Calculated properties

| Compound | Space group | System | Theory | Remark | Result | experiment |
|---|---|---|---|---|---|---|
| CaYRhPd | F-43m | neutral Ca vacancy, 32-atom cell, from the pure elements | DFT-r2SCAN | - | energy of formation 2.71 eV | - |
| monoclinic Ge$_{6}$Si$_{5}$C$_{3}$ | Cm | neutral antisite C on the Ge sublattice ($\mathrm{C_{Ge}}$) (site 3 of 6), cell size N$_{atoms}$ = 28 | SOGGA11 | - | N(E) within ~0.4 eV of E$_{F}$ 0.099 states/eV per atom | - |
| V | Fd-3m | (111) surface, 9.9 Å film | DFT-r2SCAN | - | N(E) within ~0.2 eV of E$_{F}$ 0.900 states/eV per atom | - |
| tetragonal Y$_{4}$RuPt$_{3}$ | P4/mmm | Hf at the Y position ($\mathrm{Hf_{Y}}$) (14-fold site), on 1 of 16 sublattice sites | DFT-PBEsol | - | substitution energy -0.15 eV | - |
| monoclinic SnPtS$_{2}$Te$_{2}$ | Pm | Se at the Te position ($\mathrm{Se_{Te}}$) (next to 1 Pt and 2 Sn), 25% Se-doped | HSE12 | - | theoretical largest gap near E$_{F}$ 1.119 eV; theoretical energy gap between occupied and unoccupied states 1.119 eV | - |
| tetragonal In$_{3}$S$_{4}$ | I4$_{1}$/amd | W at the In position ($\mathrm{W_{In}}$) (6-fold site), on 1 of 12 sublattice sites | DFT-PBEsol | - | substitution energy 0.24 eV | - |
| orthorhombic Mg$_{3}$Zn$_{5}$S$_{3}$O$_{2}$SeTe$_{2}$ | Pmm2 | - | MS0 | doubtful: it includes the strain energy of another functional's geometry | formation energy referenced to the Pmm2 phases of Zn$_{8}$S$_{3}$O$_{2}$SeTe$_{2}$ and Mg$_{8}$S$_{3}$O$_{2}$SeTe$_{2}$ -22.99 meV atom⁻¹ | - |
| cubic Mg$_{7}$TiH$_{16}$ | Fm-3m | neutral Ti interstitial ($\mathrm{Ti_{i}}$), cell size N$_{atoms}$ = 24 | DFT-r2SCAN | doubtful | spin polarization near the Fermi level 16.10 % | - |
| hexagonal Ti$_{6}$ZnAs$_{2}$ | P-62m | (10-10) facet, t$_{film}$ = 5.9 Å | HSE12s | - | theoretical band gap E$_{g}$ 0.00 eV | - |
| hexagonal CaAu$_{2}$In | P6$_{3}$/mmc | Sn at the In position ($\mathrm{Sn_{In}}$), on 1 of 8 sublattice sites | DFT-r2SCAN | - | N(E) within ~0.4 eV of E$_{F}$ 0.370 states/eV per atom | - |
| Pd | Fm-3m | (111) surface, 17.9 Å film | DFT (LDA) | - | WF 5.65 eV | work function 5.55 eV ((111) face) |
| 1T-niobium(IV) selenide | P-3m1 | - | PBEsol+DMFT | - | largest lasting magnetic moment of any d shell in the paramagnetic regime 0.168 μ_B; largest instantaneous d-electron local moment 1.707 μ_B; effective mass enhancement 1.125 | - |
| tetragonal Sc$_{2}$Ti$_{2}$Sn$_{2}$N | I4/mmm | - | DFT-HSE06 | - | theoretical band gap E$_{g}$ 0.00 eV | - |
| orthorhombic Ca$_{3}$LaGe$_{2}$ | Pmc2$_{1}$ | - | DFT-r2SCAN | - | average volume per atom 28.5 A^3/atom | - |
| orthorhombic RbKMg$_{6}$Cd$_{2}$P$_{6}$ | Fmm2 | - | DFT-HSE06 | - | theoretical band gap E$_{g}$ 1.85 eV | - |
| Ta2WMoSe8 | P1 | neutral Ta vacancy (site 1 of 2), 24-atom cell, from the pure elements | rVV10 | - | energy of formation 3.98 eV | - |